{"formula": "InAlS3", "sg": "R3c, No. 161", "case": "-1% biaxial strain in the (0001) plane", "xc": "MACE-MPA-0 (machine-learned potential)", "volume [Å³ per atom]": 19.6}
{"formula": "NbSe2", "sg": "P63/mmc, No. 194", "xc": "r2SCAN+D3(BJ)", "volume [Å³ per atom]": 21.7, "measured": "NbSe2 (P-6m2): volume 21.56 Å³/atom (diffraction)"}
{"formula": "Ba4Sn3Ge9", "sg": "Cm, No. 8", "xc": "PET-OMat-S (machine-learned potential)", "volume [Å³ per atom]": 27.2}
{"formula": "LiBaAgHfS4", "sg": "P-42c, No. 112", "xc": "GGA-PBEsol", "volume [Å³ per atom]": 23.4}